Relaxed structures from a DFT study of Li on Si's site in Si2ON2 (Cmc21)

They can include metastable forms and reference structures, such as a clean host or a free molecule. Learned potentials proposed many of the starting structures, and made any amorphous part.

A periodic cell (LiN32O16Si31, charge +3), relaxed in r2SCAN with forces of up to 0.30 eV/Å left:
80
Lattice="8.8846 -5.5009 0 -8.8846 -5.5009 0 0 -5.5009 -9.712" pbc="T T T"
Si -1.496 -10.157 -9.677
Si 7.295 -10.109 -9.678
Si -2.815 -7.43 -9.698
Si -2.822 -12.883 -9.638
O -0.127 -15.043 -9.532
O -4.445 -12.523 -9.512
O 4.463 -12.678 -9.443
O 0.092 -9.874 -9.413
N -6.266 -9.174 -9.173
N 1.844 -11.915 -9.028
N 2.715 -9.184 -9.018
N -1.851 -11.687 -8.917
N 6.905 -11.649 -8.945
N -2.424 -8.931 -8.928
N 6.23 -8.924 -8.919
Si 1.55 -11.941 -7.295
Si -6.01 -9.211 -7.349
Si 2.938 -9.238 -7.29
Si -2.855 -9.098 -7.272
Si -1.632 -6.341 -7.3
Si -1.575 -11.832 -7.209
Si 6.024 -9.093 -7.229
O -0.03 -6.817 -7.216
O -4.443 -9.483 -7.142
O -0.01 -12.212 -6.999
Si 1.472 -6.488 -6.971
O 4.475 -9.474 -6.886
N -6.413 -7.702 -6.575
N 2.521 -7.701 -6.554
N 1.932 -4.931 -6.587
N -2.509 -13.075 -6.491
N 1.957 -10.438 -6.536
N -1.961 -10.325 -6.474
N 7 -10.335 -6.515
N -2.52 -7.585 -6.499
Si 2.929 -7.536 -4.851
Si -6.023 -7.447 -4.872
Si 1.585 -4.731 -4.885
Si 1.533 -10.255 -4.844
Si -1.612 -10.165 -4.796
Si -2.898 -7.42 -4.828
Si 6.052 -7.44 -4.811
Si -1.545 -4.695 -4.841
O -0.018 -9.828 -4.6
O 4.458 -7.156 -4.557
O -4.474 -7.063 -4.619
O 0.044 -4.388 -4.598
N -6.312 -9.024 -4.162
N 1.908 -6.289 -4.19
N -1.939 -11.683 -4.056
N 2.522 -9.038 -4.095
N 6.456 -8.946 -4.078
N -1.918 -6.209 -4.075
N 1.918 -11.737 -4.004
N -2.615 -8.946 -4.027
Si 3.015 -9.106 -2.457
Si 1.565 -6.431 -2.504
Si 2.706 -3.63 -2.496
Si -1.547 -6.338 -2.406
Si 7.27 -6.27 -2.374
Si -2.756 -3.589 -2.406
Si -2.91 -9.03 -2.334
Si -7.333 -6.339 -2.286
O -4.334 -3.951 -2.173
O -0.022 -11.885 -2.053
O 0.021 -6.785 -2.112
O -4.597 -9.08 -1.78
N 2.553 -7.619 -1.75
N 1.938 -4.937 -1.729
N -2.146 -10.334 -1.612
N -6.558 -7.689 -1.623
N 6.443 -7.586 -1.647
N -2.459 -7.546 -1.6
N -1.826 -4.821 -1.645
N 2.22 -10.348 -1.416
Si 3.441 -2.598 -0.408
Li 0.07 -7.752 -0.146
Si 2.947 -7.503 -0.102
N -6.689 -4.761 -0.096
Si 1.6 -4.821 -0.028

A periodic cell (LiN32O16Si31, charge +1), relaxed in r2SCAN with forces of up to 0.28 eV/Å left:
80
Lattice="8.8846 -5.5009 0 -8.8846 -5.5009 0 0 -5.5009 -9.712" pbc="T T T"
Si -2.867 -12.944 -9.699
Si -1.554 -10.187 -9.706
Si 1.591 -10.207 -9.68
Si 7.347 -10.135 -9.693
O -0.064 -15.108 -9.452
O -4.442 -12.559 -9.505
O 4.473 -12.602 -9.52
O 0.023 -9.866 -9.481
Si 2.9 -12.992 -9.449
N -6.851 -11.647 -9.144
N -1.917 -11.709 -8.953
N 6.96 -11.674 -8.975
N 6.265 -8.964 -8.958
N -2.456 -8.932 -8.966
N 1.92 -11.689 -8.863
N 2.5 -8.944 -8.917
Si -5.993 -8.877 -7.39
Si -1.599 -11.835 -7.261
Si -2.839 -9.055 -7.297
Si 5.986 -9.095 -7.274
Si -1.536 -6.308 -7.319
Si 1.624 -6.21 -7.35
Si 1.535 -11.763 -7.185
Si 2.859 -9.045 -7.231
O 0.068 -6.588 -7.182
O -4.437 -9.3 -7.133
O -0.027 -12.11 -6.958
O 4.415 -9.402 -6.959
N -6.88 -10.216 -6.626
N -2.518 -13.082 -6.521
N 2.473 -12.987 -6.45
N -1.978 -10.324 -6.516
N 6.941 -10.326 -6.532
N -2.413 -7.568 -6.528
N 2.506 -7.493 -6.536
N 1.917 -10.251 -6.447
Si -2.818 -7.423 -4.863
Si -1.537 -4.679 -4.871
Si 1.623 -4.652 -4.913
Si -1.585 -10.191 -4.848
Si 1.562 -10.166 -4.769
Si -5.963 -7.409 -4.811
Si 2.868 -7.423 -4.829
Si 6.024 -7.449 -4.842
O 0.046 -4.355 -4.672
O 4.444 -7.167 -4.565
O -4.39 -7.079 -4.613
O -0.013 -9.886 -4.541
N -1.942 -11.702 -4.093
N -6.34 -8.95 -4.109
N 6.42 -8.957 -4.093
N -2.487 -8.934 -4.101
N -1.882 -6.193 -4.1
N 1.975 -6.171 -4.067
N 2.012 -11.664 -4.009
N 2.445 -8.913 -3.97
Si 2.917 -3.7 -2.457
Si -2.84 -9.103 -2.429
Si -7.28 -6.476 -2.386
Si 1.604 -6.382 -2.381
Si -1.57 -6.339 -2.428
Si 7.33 -6.319 -2.42
Si -2.825 -3.583 -2.422
Si 2.901 -9.101 -2.305
O 0.032 -12.125 -2.151
O -4.404 -9.47 -2.184
O 4.473 -9.385 -2.134
O 0.013 -6.73 -2.122
N -1.915 -10.321 -1.678
N -6.371 -7.719 -1.69
N -2.47 -7.59 -1.661
N 6.435 -7.582 -1.678
N -1.919 -4.838 -1.669
N 2.002 -4.901 -1.631
N 2.34 -7.721 -1.44
N -6.709 -5.061 -1.437
Li 0.31 -8.175 -0.763
N -6.799 -5 -0.113
Si 2.937 -2.043 -0.066
Si -2.825 -1.917 -0.011

A periodic cell (LiN64O32Si63, charge +1), relaxed in r2SCAN with forces of up to 0.12 eV/Å left:
160
Lattice="-8.8846 0 9.712 8.8846 0 9.712 -8.8846 11.0019 0" pbc="T T T"
N -6.415 7.546 0.758
Si -7.286 10.3 2.329
Si -2.929 1.914 2.424
Si -1.615 4.666 2.438
Si -6.044 7.442 2.438
O -8.843 9.922 2.501
O -4.47 7.131 2.667
N 1.963 0.806 3.042
N -6.399 9.008 3.106
N -1.965 0.687 3.161
N -2.552 3.43 3.181
N -6.944 6.185 3.213
Si -1.569 0.836 4.825
Si 1.587 0.883 4.762
Si -1.602 6.33 4.849
Si -11.725 9.085 4.837
Si -6.035 9.113 4.809
Si -6.044 3.54 4.923
Si -2.892 3.563 4.86
Si -7.306 6.316 4.891
O 0.008 1.183 5.006
O -8.879 6.617 5.129
O -4.462 9.416 5.064
O -4.469 3.834 5.162
N -6.951 10.364 5.548
N -2.501 2.056 5.612
N 2.496 2.087 5.59
N -1.974 4.819 5.599
N -6.402 7.596 5.595
N -2.528 7.57 5.601
N -10.808 10.328 5.593
N -6.456 2.043 5.748
N -6.929 4.802 5.693
Si -7.314 10.191 7.24
Si -2.854 1.921 7.286
Si 2.848 1.919 7.27
Si 1.546 4.645 7.283
Si -1.593 4.68 7.269
Si -11.726 7.415 7.27
Si -6.023 7.438 7.276
Si -2.885 7.428 7.275
Si -10.451 10.174 7.265
Si -1.598 10.19 7.29
Si -6.009 1.897 7.406
Si -7.295 4.651 7.368
O 4.418 1.61 7.518
O -0.026 4.343 7.518
O -4.457 7.101 7.521
O -8.88 9.847 7.493
O -4.438 1.615 7.594
O -8.889 4.286 7.617
N -1.94 0.674 8.033
N 1.937 0.677 8.031
N -2.501 3.434 8.028
N 2.46 3.41 8.047
N 1.95 6.136 8.048
N -10.797 6.182 8.036
N -1.959 6.186 8.029
N -11.377 8.929 8.025
N -6.405 8.943 8.025
N -2.503 8.932 8.03
N -6.923 6.169 8.067
N -6.745 0.442 8.248
N -6.548 3.292 8.267
Li -8.603 2.865 8.983
N -6.805 0.499 9.572
Si -14.843 8.947 9.633
Si -1.563 0.828 9.704
Si 1.578 0.827 9.711
Si 7.307 0.884 9.721
Si -2.851 3.586 9.7
Si 2.839 3.574 9.72
Si 5.953 3.577 9.719
Si -10.458 6.317 9.72
Si -7.313 6.337 9.739
Si -1.589 6.339 9.702
Si 1.545 6.294 9.712
Si -11.729 9.07 9.7
Si -6.026 9.09 9.704
Si -2.88 9.095 9.701
O -8.987 1.407 9.949
O -4.429 3.925 9.915
O 4.397 3.981 9.933
O -0.013 6.665 9.937
O -13.322 9.378 9.926
O -4.455 9.41 9.939
O 0.005 1.151 9.952
Si -5.999 3.514 9.964
O -8.889 6.655 9.967
N -15.748 10.352 10.251
N -1.959 10.34 10.434
N -2.48 2.078 10.45
N 2.494 2.067 10.494
N 6.22 2.051 10.453
N -10.827 4.794 10.46
N -6.996 4.815 10.514
N -1.939 4.827 10.462
N 1.907 4.802 10.495
N -11.395 7.558 10.461
N -6.386 7.578 10.475
N -2.511 7.579 10.458
N -10.833 10.322 10.462
N -6.945 10.326 10.481
Si -6.015 2.122 11.989
Si -2.875 1.939 12.118
Si -1.581 4.68 12.138
Si -11.775 7.431 12.137
Si -2.864 7.438 12.135
Si -10.47 10.18 12.14
Si -1.565 10.204 12.088
Si 2.839 1.919 12.178
Si -7.369 4.727 12.193
Si 1.557 4.668 12.175
Si -6.016 7.449 12.152
Si -7.324 10.185 12.155
O -4.47 1.654 12.258
O -8.929 4.37 12.438
O -0.015 4.352 12.415
O -4.442 7.129 12.401
O -8.898 9.86 12.393
O 4.398 1.585 12.466
N -1.973 0.689 12.893
N 1.916 0.683 12.946
N -2.513 3.441 12.89
N -6.408 3.516 12.926
N -10.865 6.183 12.889
N -6.982 6.237 12.903
N -1.945 6.189 12.893
N -11.395 8.938 12.887
N -2.447 8.942 12.881
N -6.387 8.957 12.91
N 2.456 3.417 12.962
Si -1.603 0.825 14.57
Si 1.543 0.807 14.619
Si -6.015 3.609 14.583
Si -2.878 3.582 14.565
Si -7.344 6.343 14.574
Si -1.566 6.322 14.564
Si -11.772 9.081 14.56
Si -5.99 9.075 14.575
O -4.442 3.938 14.821
O -8.915 6.664 14.826
O -4.419 9.398 14.809
O -0.027 1.128 14.854
N -2.523 2.072 15.317
N -6.957 4.837 15.333
N -1.927 4.808 15.327
N -6.372 7.553 15.309
N -2.478 7.573 15.312
N -10.841 10.314 15.322
N -6.923 10.305 15.376
Si -2.896 1.917 16.992
Si -1.591 4.668 17.002
Si -5.978 7.31 16.956
Si -7.313 10.018 17.011
O -4.407 7.033 17.221
O -8.887 9.889 17.269
N -1.974 0.688 17.74
N -6.367 8.805 17.713
N -2.503 3.425 17.761

A periodic cell (LiN32O16Si31, charge +1), relaxed in HSE06 with forces of up to 0.13 eV/Å left:
80
Lattice="8.8846 -5.5009 0 -8.8846 -5.5009 0 0 -5.5009 -9.712" pbc="T T T"
Si -2.878 -12.946 -9.697
Si -1.555 -10.192 -9.701
Si 1.591 -10.214 -9.681
Si 7.337 -10.118 -9.693
O -0.092 -15.077 -9.493
O -4.455 -12.561 -9.523
O 4.478 -12.617 -9.519
O 0.024 -9.885 -9.486
Si 2.909 -13.001 -9.443
N -6.842 -11.639 -9.159
N 6.955 -11.664 -8.971
N 6.243 -8.962 -8.952
N -2.443 -8.928 -8.958
N -1.935 -11.708 -8.947
N 1.938 -11.692 -8.864
N 2.491 -8.946 -8.914
Si -5.984 -8.869 -7.395
Si 1.633 -6.199 -7.352
Si -1.596 -11.836 -7.259
Si -2.833 -9.052 -7.291
Si 5.978 -9.092 -7.27
Si -1.531 -6.299 -7.32
Si 1.54 -11.767 -7.189
Si 2.856 -9.043 -7.227
O 0.077 -6.564 -7.193
O -4.432 -9.288 -7.128
O -0.022 -12.112 -6.977
O 4.408 -9.389 -6.949
N -6.864 -10.21 -6.624
N -2.508 -13.085 -6.515
N -1.978 -10.327 -6.513
N 6.929 -10.326 -6.527
N -2.397 -7.566 -6.524
N 2.496 -7.493 -6.537
N 2.475 -12.989 -6.447
N 1.921 -10.257 -6.446
Si -2.814 -7.425 -4.863
Si -1.54 -4.68 -4.869
Si 1.619 -4.656 -4.915
Si -1.582 -10.192 -4.846
Si 1.564 -10.168 -4.77
Si -5.961 -7.41 -4.808
Si 2.866 -7.426 -4.831
Si 6.022 -7.449 -4.84
O 0.044 -4.367 -4.681
O 4.441 -7.172 -4.577
O -4.388 -7.095 -4.612
O -0.01 -9.896 -4.546
N -1.954 -11.698 -4.089
N 6.426 -8.954 -4.086
N -6.356 -8.948 -4.11
N -2.473 -8.931 -4.097
N -1.89 -6.191 -4.093
N 1.979 -6.172 -4.066
N 2.02 -11.661 -4.005
N 2.441 -8.913 -3.965
Si 2.909 -3.702 -2.463
Si -2.847 -9.102 -2.431
Si -7.288 -6.478 -2.388
Si 1.605 -6.388 -2.381
Si -1.569 -6.343 -2.422
Si 7.319 -6.315 -2.416
Si -2.821 -3.584 -2.417
Si 2.909 -9.095 -2.305
O 0.026 -12.105 -2.16
O -4.413 -9.451 -2.2
O 4.476 -9.382 -2.136
O 0.017 -6.735 -2.115
N -1.95 -10.33 -1.671
N -6.394 -7.729 -1.69
N -2.464 -7.596 -1.654
N 6.445 -7.588 -1.67
N -1.923 -4.843 -1.664
N 2.009 -4.91 -1.63
N 2.349 -7.72 -1.437
N -6.694 -5.067 -1.428
Li 0.302 -8.167 -0.76
N -6.738 -5.019 -0.126
Si 2.928 -2.054 -0.07
Si -2.82 -1.915 -0.005

A periodic cell (LiN32O16Si31, charge +1), relaxed in DD-RSH-CAM with forces of up to 0.26 eV/Å left:
80
Lattice="8.8846 -5.5009 0 -8.8846 -5.5009 0 0 -5.5009 -9.712" pbc="T T T"
Si -2.879 -12.954 -9.695
Si -1.559 -10.205 -9.692
Si 1.593 -10.219 -9.677
Si 7.309 -10.125 -9.697
Si -2.81 -7.428 -9.708
O -0.113 -15.121 -9.568
O -4.46 -12.621 -9.563
O 4.487 -12.675 -9.549
O 0.023 -9.953 -9.511
Si 2.92 -12.991 -9.445
N -6.815 -11.625 -9.162
N 6.924 -11.658 -8.958
N -1.971 -11.703 -8.932
N 6.265 -8.952 -8.934
N -2.416 -8.928 -8.941
N 2.458 -8.933 -8.907
N 1.979 -11.676 -8.849
Si -5.966 -8.856 -7.368
Si -1.594 -11.829 -7.256
Si 5.982 -9.081 -7.262
Si -2.817 -9.044 -7.278
Si -1.535 -6.288 -7.316
Si 1.632 -6.184 -7.348
Si 1.55 -11.754 -7.186
Si 2.852 -9.031 -7.228
O 0.073 -6.494 -7.222
O -4.411 -9.23 -7.115
O -0.016 -12.056 -7.022
O 4.408 -9.322 -6.982
N -6.835 -10.211 -6.612
N -2.475 -13.089 -6.5
N -1.99 -10.332 -6.498
N 6.903 -10.331 -6.51
N -2.364 -7.569 -6.507
N 2.467 -7.493 -6.529
N 2.457 -12.988 -6.435
N 1.951 -10.257 -6.435
Si -2.81 -7.434 -4.854
Si -1.547 -4.689 -4.86
Si 1.617 -4.663 -4.909
Si -1.581 -10.201 -4.837
Si 1.57 -10.179 -4.767
Si 6.027 -7.458 -4.836
Si -5.966 -7.415 -4.803
Si 2.865 -7.43 -4.827
O 0.041 -4.435 -4.706
O -0.005 -9.956 -4.576
O -4.389 -7.163 -4.635
O 4.442 -7.225 -4.617
N -1.983 -11.695 -4.076
N -6.395 -8.94 -4.098
N -2.443 -8.929 -4.08
N 6.45 -8.949 -4.071
N -1.916 -6.188 -4.074
N 2.004 -6.168 -4.054
N 2.043 -11.66 -3.992
N 2.42 -8.912 -3.961
Si 2.888 -3.685 -2.46
Si -2.856 -9.096 -2.426
Si -7.296 -6.46 -2.384
Si 1.612 -6.383 -2.375
Si -1.565 -6.344 -2.411
Si 7.307 -6.311 -2.411
Si -2.815 -3.584 -2.408
Si 2.913 -9.088 -2.308
O 0.02 -12.032 -2.196
O -4.431 -9.365 -2.231
O 4.478 -9.331 -2.161
O 0.026 -6.702 -2.131
N -2.021 -10.352 -1.656
N -6.444 -7.731 -1.678
N 6.481 -7.603 -1.652
N -2.433 -7.608 -1.641
N -1.946 -4.855 -1.648
N 2.026 -4.913 -1.621
N 2.344 -7.722 -1.432
N -6.673 -5.067 -1.426
Li 0.3 -8.226 -0.81
N -6.716 -5.026 -0.132
Si 2.913 -2.06 -0.075

A periodic cell (LiN32O16Si31, charge +1), relaxed in r2SCAN with forces of up to 0.27 eV/Å left:
80
Lattice="8.8846 -5.5009 0 -8.8846 -5.5009 0 0 -5.5009 -9.712" pbc="T T T"
Si -2.874 -12.944 -9.7
Si -1.553 -10.188 -9.703
Si 1.592 -10.214 -9.678
Si 7.344 -10.122 -9.694
O -0.078 -15.071 -9.476
O -4.452 -12.559 -9.52
O 4.48 -12.597 -9.51
O 0.025 -9.878 -9.469
Si 2.907 -12.998 -9.441
N -6.858 -11.657 -9.145
N -1.928 -11.708 -8.95
N 6.973 -11.669 -8.979
N 6.242 -8.966 -8.956
N -2.452 -8.929 -8.966
N 1.924 -11.694 -8.865
N 2.503 -8.951 -8.914
Si -5.988 -8.875 -7.402
Si 1.631 -6.208 -7.351
Si -1.599 -11.838 -7.261
Si -2.834 -9.053 -7.296
Si 5.978 -9.097 -7.272
Si -1.531 -6.304 -7.322
Si 1.535 -11.771 -7.187
Si 2.854 -9.05 -7.225
O 0.074 -6.583 -7.184
O -4.434 -9.299 -7.134
O -0.027 -12.123 -6.967
O 4.409 -9.406 -6.941
N -6.872 -10.212 -6.629
N -2.523 -13.081 -6.521
N -1.97 -10.323 -6.518
N 6.941 -10.324 -6.532
N -2.41 -7.563 -6.53
N 2.508 -7.495 -6.537
N 2.478 -12.99 -6.448
N 1.904 -10.255 -6.447
Si -2.818 -7.422 -4.865
Si -1.538 -4.678 -4.871
Si 1.621 -4.655 -4.919
Si -1.584 -10.188 -4.846
Si 1.562 -10.168 -4.767
Si -5.964 -7.408 -4.808
Si 2.868 -7.426 -4.832
Si 6.023 -7.448 -4.841
O 0.045 -4.354 -4.678
O 4.443 -7.165 -4.561
O -4.39 -7.08 -4.607
O -0.013 -9.883 -4.529
N -1.942 -11.701 -4.095
N -6.344 -8.953 -4.114
N 6.419 -8.956 -4.091
N -2.49 -8.933 -4.101
N -1.881 -6.193 -4.099
N 1.972 -6.174 -4.071
N 2.005 -11.665 -4.004
N 2.453 -8.917 -3.969
Si 2.909 -3.703 -2.462
Si -2.847 -9.101 -2.43
Si -7.287 -6.48 -2.382
Si 1.607 -6.386 -2.385
Si -1.567 -6.34 -2.427
Si 7.321 -6.314 -2.42
Si -2.818 -3.584 -2.42
Si 2.912 -9.094 -2.305
O -4.412 -9.46 -2.189
O 0.025 -12.102 -2.145
O 4.48 -9.393 -2.13
O 0.016 -6.737 -2.123
N -1.935 -10.324 -1.675
N -6.386 -7.728 -1.69
N -2.47 -7.59 -1.661
N 6.435 -7.582 -1.678
N -1.907 -4.837 -1.669
N 1.998 -4.906 -1.632
N 2.354 -7.716 -1.439
N -6.699 -5.062 -1.427
Li 0.297 -8.163 -0.776
N -6.736 -5.012 -0.11
Si 2.928 -2.053 -0.066
Si -2.82 -1.912 -0.01

A periodic cell (LiN32O16Si31, charge +1, net moment 4 μB), relaxed in DD-RSH-CAM with forces of up to 0.15 eV/Å left:
80
Lattice="8.8846 -5.5009 0 -8.8846 -5.5009 0 0 -5.5009 -9.712" pbc="T T T"
Si -1.565 -10.194 -9.707
Si 7.096 -10.184 -9.688
O 4.481 -12.649 -9.589
O -4.475 -12.595 -9.523
O 0.007 -9.926 -9.492
O -0.22 -15.412 -9.278
N 1.976 -11.702 -8.951
N 2.488 -8.974 -8.958
N -2.571 -14.395 -8.934
N 2.595 -14.346 -8.885
N -1.983 -11.676 -8.935
N 6.862 -11.686 -8.934
N -2.445 -8.933 -8.94
N 1.976 -6.279 -8.913
Si -1.565 -11.821 -7.274
Si 1.582 -11.835 -7.278
Si -2.827 -9.071 -7.272
Si 2.854 -9.08 -7.275
Si -1.587 -6.305 -7.275
Si -5.966 -9.063 -7.214
Si 5.99 -9.049 -7.247
Si 1.574 -6.331 -7.236
O 0.009 -12.112 -7.094
O -4.403 -9.363 -7.069
O -0.004 -6.581 -7.124
O 4.424 -9.328 -7.038
N -2.461 -13.065 -6.505
N 2.469 -13.083 -6.501
N -6.877 -10.335 -6.515
N -1.941 -10.322 -6.511
N 1.969 -10.338 -6.524
N 6.891 -10.317 -6.517
N -2.452 -7.572 -6.51
N 2.456 -7.59 -6.501
Si 1.581 -10.19 -4.86
Si -2.866 -7.427 -4.85
Si 2.886 -7.431 -4.858
Si -1.578 -4.678 -4.857
Si 1.575 -4.692 -4.854
Si -1.558 -10.17 -4.845
Si -6.017 -7.444 -4.85
Si 6.033 -7.417 -4.842
O 0.002 -4.431 -4.668
O 0.015 -9.896 -4.625
O -4.443 -7.176 -4.642
O 4.456 -7.156 -4.637
N -1.966 -11.661 -4.078
N 1.941 -11.714 -4.132
N -6.426 -8.939 -4.095
N -2.459 -8.919 -4.083
N 2.497 -8.932 -4.115
N 6.441 -8.915 -4.088
N -1.987 -6.166 -4.088
N 1.981 -6.185 -4.098
Si 2.939 -9.035 -2.477
Si -7.312 -6.355 -2.473
Si -2.893 -9.051 -2.434
Si -1.574 -6.328 -2.431
Si 1.567 -6.335 -2.444
Si 7.303 -6.295 -2.418
Si -2.817 -3.573 -2.428
Si 2.849 -3.592 -2.44
O 0.004 -11.965 -2.191
O -4.464 -9.314 -2.217
O 4.487 -9.324 -2.198
O -0.002 -6.615 -2.231
N 2.09 -10.36 -1.784
N -6.454 -7.596 -1.668
N -2.48 -7.568 -1.655
N 2.471 -7.584 -1.68
N 6.486 -7.593 -1.659
N -1.957 -4.837 -1.656
N 1.969 -4.846 -1.667
N -2.058 -10.327 -1.643
Si -2.899 -7.391 -0.003
Si 2.913 -7.379 -0.033
Si 1.57 -4.708 -0.006
Li -7.396 -4.61 -0.023
Si -2.84 -1.963 -0.014
Si 2.878 -1.999 -0.02
